Computed values

According to DFT (PBE), YHg (space group #221) has a B0 of 65 GPa.
According to DFT (PBE), FeCrO3 (space group #155) has a calculated smallest valence-to-conduction band gap at the same k-point of 0.414 eV. When FeCrO3 (alloy, R-3c) is measured, the band gap is 1.67 eV (diffuse reflectance at room temperature).
At the EAM (force field) level, Mo3Ag (space group #223) shows a volume of 16.6 Å^3/atom.
At the SevenNet-0 (machine-learned potential) level, ordered Zn0.5Hg0.5Se0.25Te0.75 (space group #6) shows a Hill shear modulus of 11.67 GPa and a VRH Young's modulus of 31.94 GPa.
At the MACE-MPA-0 (machine-learned potential) level, ordered Hf0.5Zr0.5Se2 (space group #7) shows a volume of 23.2 Å^3/atom.
At the PET-OMat-S (machine-learned potential) level, LiPbTiH6 (space group #129) shows a max. Γ phonon freq. (computed cell) of 1797 1/cm and a relative energy vs. F-43m ordering of 27.59 meV per atom.
According to PBE+U, Sr2MnF6 (space group #64) has a heat of formation of -3.73 eV/atom.
According to DFT (PBEsol), Zr2Al (space group I4/mcm) (-0.5% biaxial strain in the (001) plane) has a mean density of states in a window of roughly ±0.2 eV centred on EF of 1.075 states/eV per atom, an elastic strain energy of 0.245 meV per atom and an average in-plane normal stress (+ tensile, − compressive) of -0.625 GPa.